DFT results

La6MnZnN2 (space group I4/mmm), biaxially strained by -1.2% in the (110) plane | vdW-DF2 | theoretical band gap 0.00 eV
SrSbAs (space group P3m1), on the lattice of BaSbAs | WC | theoretical band gap 0.00 eV
Mn2InAl (space group P4/mmm), on the lattice of Mn2InGa | HSE06 | theoretical band gap 0.00 eV
Bi4AsPSe3S (space group Cm) | r2SCAN+D4 | theoretical band gap 0.35 eV
Mg5Ni (space group P4/mmm) | LDA | theoretical band gap 0.00 eV
In4Al3P6As (space group Cm), constrained to the In4Al3P6Sb lattice | HISS+SOC | theoretical band gap 2.38 eV
Ta7Al (space group Cmmm), on the lattice of V7Al | HSE06 | theoretical band gap 0.00 eV
ordered Mg0.5Cd0.5Te (space group R3m), uniaxial [0001] strain of -2% | HSE06 | theoretical band gap 2.14 eV
CdMn2TiO6 (space group R3) | GW (G₀W₀@r2SCAN) | theoretical band gap 2.27 eV
ordered W0.5Mo0.5Pt2 (space group P4/mmm) | TPSS | theoretical band gap 0.00 eV
Sc2Pd2CuAu (space group Amm2) | WC | theoretical band gap 0.00 eV
vacancy-ordered double perovskite Cs2ZrBr6 (space group Fm-3m) | HSE06 | theoretical band gap 4.03 eV [experiment: Cs2ZrBr6 (Fm-3m): optical gap = 3.76 eV (nanostructure, UV-visible absorption onset)]
Cd2Zn3SSe4 (space group R3m) | AM05 | theoretical band gap 0.78 eV
Rb2NaInICl3 (space group Pm) | evGW0@r2SCAN | theoretical band gap 5.68 eV
BiInS3 (space group P21/m), +0.8% biaxial strain in the (010) plane | DD-RSH-CAM | theoretical band gap 2.14 eV [experiment: BiInS3 (Pnma): band gap = 1.3 eV (film, 500 nm, optical absorption)]
theta-Al2O3 (space group C2/m), uniaxial [100] strain of +2.4% | HSE06 | theoretical band gap 6.51 eV [experiment: unstrained Al2O3 (θ, C2/m): band gap = 7.4 eV]